Calculated properties

PBEsol gives tetragonal Ba2SnZrO6 (P4/mmm) (remark: without LO-TO splitting) a highest optical phonon frequency at Γ of 713 cm^-1.

PET-OMAD-S (machine-learned potential) gives trigonal ordered Cd0.5Hg0.5Te (P3m1) (uniaxially strained by -0.5% along [11-20]) (remark: without LO-TO splitting) a highest optical phonon frequency at Γ of 143 cm^-1.

PBE gives cubic K2SbNbO6 (Fm-3m) (remark: without LO-TO splitting) a highest optical phonon frequency at Γ of 815 cm^-1.

PBE gives a sheet of LiAlCl4 (on the lattice of LiGaCl4) (remark: without LO-TO splitting) a highest optical phonon frequency at Γ of 475 cm^-1.

PBEsol gives rhombohedral ordered InGa0.5Al0.5Se3 (R3) (remark: without LO-TO splitting) a highest optical phonon frequency at Γ of 269 cm^-1.

In the lab, unstrained Mg2GeO4 (Fd-3m) shows a highest zone-centre phonon of 777 cm⁻¹ (powder, Raman). PBEsol gives cubic Mg2GeO4 (magnesium orthogermanate) (Fd-3m) (biaxially strained by +2% in the (110) plane) (remark: without LO-TO splitting) a highest optical phonon frequency at Γ of 720 cm^-1.

SevenNet-l3i5 (machine-learned potential) gives orthorhombic ScBa2TaO6 (Pmm2) (remark: without LO-TO splitting) a highest optical phonon frequency at Γ of 717 cm^-1.

MACE-MPA-0 (machine-learned potential) predicts that hexagonal Pd6SnGeSi (P-6) (remark: without LO-TO splitting) has a highest optical phonon frequency at Γ of 291 cm^-1.

In experiments on unstrained InSb (F-43m), the highest zone-centre phonon is 179.5 cm⁻¹ (300 K, THz-TDS and far-FTIR reflectivity). r2SCAN gives indium(III) antimonide-I (uniaxially strained by +1% along [111]) (remark: without LO-TO splitting) a highest optical phonon frequency at Γ of 172 cm^-1.

r2SCAN predicts that trigonal Al3PAsSb (P3m1) (remark: without LO-TO splitting) has a highest optical phonon frequency at Γ of 432 cm^-1.

PBE predicts that cubic HfSc3N4 (Pm-3m) (uniaxially strained by +1.5% along [001]) (remark: without LO-TO splitting) has a highest optical phonon frequency at Γ of 526 cm^-1.

As measured, Si0.5Ge0.5 (diamond-type random alloy, Fd-3m) has a highest zone-centre phonon of 490 cm⁻¹ (film, 300 K, Raman scattering). GFN1-xTB (tight binding) predicts that wurtzite SiGe (P63mc) (+2.4% uniaxial strain along [11-20]) (remark: without LO-TO splitting) has a highest optical phonon frequency at Γ of 329 cm^-1.

When MgSiN2 (wurtzite-derived orthorhombic, Pna21) is measured, the highest zone-centre phonon is 1026 cm⁻¹ (powder, Raman). SevenNet-0 (machine-learned potential) gives rhombohedral MgSiN2 (magnesium silicon nitride) (R3m) (remark: without LO-TO splitting) a highest optical phonon frequency at Γ of 1069 cm^-1.

r2SCAN gives trigonal B2NP (P3m1) (remark: without LO-TO splitting) a highest optical phonon frequency at Γ of 970 cm^-1.

MACE-MPA-0 (machine-learned potential) predicts that tetragonal La2FeAlO6 (P4/mmm) (remark: without LO-TO splitting) has a highest optical phonon frequency at Γ of 567 cm^-1.

In experiments on ScN (Fm-3m), the highest zone-centre phonon is 340.7 cm⁻¹ (film, spectroscopic ellipsometry). rev-vdW-DF2 gives rock-salt scandium mononitride (remark: without LO-TO splitting) a highest optical phonon frequency at Γ of 295 cm^-1.

SevenNet-l3i5 (machine-learned potential) gives HfWO4 (P4/mmm) (remark: without LO-TO splitting) a highest optical phonon frequency at Γ of 664 cm^-1.

optB86b-vdW predicts that hexagonal Be (beryllium) (P6_3/mmc) (remark: without LO-TO splitting) has a highest optical phonon frequency at Γ of 686 cm^-1.

In experiments on unstrained BaTiO3 (P4mm), the highest zone-centre phonon is 515 cm⁻¹ (single crystal, Raman). PET-OMAD-S (machine-learned potential) predicts that cubic barium titanium oxide (Pm-3m) (under +1.5% shear between [110] and [001]) (remark: without LO-TO splitting) has a highest optical phonon frequency at Γ of 460 cm^-1.

MACE-MPA-0 (machine-learned potential) gives trigonal LaScO3 (lanthanum scandate) (P3m1) (remark: without LO-TO splitting) a highest optical phonon frequency at Γ of 560 cm^-1.

Experimentally, CdGa2Te4 (I-4) has a highest zone-centre phonon of 234 cm⁻¹ (Raman scattering). PBEsol gives defect chalcopyrite cadmium gallium telluride (remark: without LO-TO splitting) a highest optical phonon frequency at Γ of 215 cm^-1.

PBE gives B2 AlNi (Pm-3m) (remark: without LO-TO splitting) a highest optical phonon frequency at Γ of 290 cm^-1.

Experiment gives unstrained HfS2 (1T, P-3m1) a highest zone-centre phonon of 340.2 cm⁻¹ (300 K, Raman scattering). MACE-MPA-0+D3(BJ) (machine-learned potential) gives 1T-hafnium disulphide (biaxially strained by +1.5% in the (0001) plane) (remark: without LO-TO splitting) a highest optical phonon frequency at Γ of 325 cm^-1.

r2SCAN gives cubic Hg2O (mercurous oxide) (Pn-3m) (keeping the Ag2O lattice) (remark: without LO-TO splitting) a highest optical phonon frequency at Γ of 549 cm^-1.

PBE gives rhombohedral YSc3GaN5 (R3m) (remark: without LO-TO splitting) a highest optical phonon frequency at Γ of 622 cm^-1.

MACE-MPA-0 (machine-learned potential) gives cubic Ba4Zr3SnO12 (Im-3m) (remark: without LO-TO splitting) a highest optical phonon frequency at Γ of 717 cm^-1.

PBE predicts that tetragonal ordered KCaAs0.5P0.5 (P4mm) (remark: without LO-TO splitting) has a highest optical phonon frequency at Γ of 234 cm^-1.

PBE+D3(BJ) gives hexagonal ordered GaTe0.5Se0.5 (P-6m2) (remark: without LO-TO splitting) a highest optical phonon frequency at Γ of 297 cm^-1.

MACE-MPA-0 (machine-learned potential) gives rhombohedral Ni4AgCuSn2 (R-3m) (remark: without LO-TO splitting) a highest optical phonon frequency at Γ of 191 cm^-1.

PET-OMAD-S+D3(BJ) (machine-learned potential) predicts that HfSSe (P3m1) (-0.75% uniaxial strain along [1-100]) (remark: without LO-TO splitting) has a highest optical phonon frequency at Γ of 310 cm^-1.

As measured, unstrained BP (zinc blende, F-43m) has a highest zone-centre phonon of 794 cm⁻¹ (300 K, Raman scattering). r2SCAN gives wurtzite boron phosphide (biaxially strained by +0.5% in the (0001) plane) (remark: without LO-TO splitting) a highest optical phonon frequency at Γ of 807 cm^-1.

PBEsol+D3 predicts that cubic K6NBr3 (Fm-3m) (remark: without LO-TO splitting) has a highest optical phonon frequency at Γ of 343 cm^-1.